Calculated properties

formula; symmetry; case; theory; remark; result; measured
graphite (C); P63/mmc; sheet, 1 layer; rSCAN; doubtful; work function 4.38 eV; C (graphene, P63/mmc): work function = 4.5 eV (monolayer, UPS)
MgZnSSe; P3m1; -; hybrid DFT (HSE06); -; "computed width of the largest electronic gap close to EF 3.147 eV; computed HOMO-LUMO gap 3.147 eV"; -
AgCdSb; F-43m; -; DFT (PBEsol); -; "DOS within ~0.2 eV of EF 0.314 states/eV per atom; ⟨vF⟩ 9.212 10⁵ m/s"; -
SnC (tin monocarbide); P6_3mc; neutral Cu interstitial (Cu_i), 32-atom cell, C-rich; DFT (PBE); -; defect formation enthalpy ΔHf 3.59 eV; -
hexagonal pentatantalum trisilicide; -; neutral Ta vacancy (V_Ta) (8-fold site), 32-atom cell; DFT (PBEsol); -; "avg. 1NN radial relaxation around the defect (+ outward, − inward) -0.102 Å; maximum host-atom displacement Δr_max 0.113 Å"; -
BeGeAs2; R3m; Se substituting for As (next to 1 Be and 3 Ge), 1 in 14; DFT (LDA); -; DOS within ~0.4 eV of EF 0.125 states/eV per atom; -
TiTa2NbCo8 intermetallic; P3m1; Co-site Al (Al_Co) (site 1 of 4), 12.5% Al; DFT (r2SCAN); -; "DOS within ~0.4 eV of EF 1.138 states/eV per atom; near-EF spin polarization -15.83 %; total spin moment per cell 7.746 μ_B; highest spin moment of any atom 1.500 μ_B"; -
PbSO3; P21/m; (010) surface, 10.6 Å film; DFT (PBE); -; IP 6.14 eV; -
CoCuAl intermetallic; F-43m; -; PET-OMat-S (machine-learned potential); -; "shear modulus (VRH average) 3.72 GPa; Young's modulus (Voigt–Reuss–Hill average) 11.06 GPa; C11 121.3 GPa; C12 119.5 GPa; C44 8.59 GPa; isotropic Poisson ratio (VRH) 0.485"; -
CaCdSi2O6; C2/c; neutral Cd vacancy (V_Cd), 40-atom cell; DFT (r2SCAN); -; "total spin moment per cell 2 μ_B; highest spin moment of any atom 0.251 μ_B"; -
ordered Ge0.5Si2.5N4; Pm; N-site S (S_N) (site 1 of 8), 1 in 24; DFT (PBE); doubtful: it includes the strain energy of another functional's geometry; substitution energy E_sub 5.39 eV; -
Si2AsP3O14; P1; -; MACE-MPA-0 (machine-learned potential); -; atomic volume 10.1 Å^3/atom; -